First-principles data

With DFT (PBEsol), we obtain for AlGaPBi (space group Cc, No. 9) (remark: without LO-TO splitting) a highest-frequency Γ mode without LO–TO splitting of 420 cm-1.
With r2SCAN+D3(BJ), we obtain for PtNO2F6 (space group Cmmm) (at 3 GPa) (remark: doubtful: two programs disagree under rVV10) a lattice parameter a of 6.305 Å and a volume change of -9.023 %.
With r2SCAN meta-GGA, we obtain for α-Sn (space group Fd-3m) an atomic volume of 35.4 Å³ per atom. As measured, it has a volume of 34.19 Å³/atom (diffraction).
With DFT-LDA, we obtain for LiAu3Y4 (space group P4/mmm, No. 123) (+2.4% (001) biaxial strain) an atomic volume of 22.8 Å³ per atom.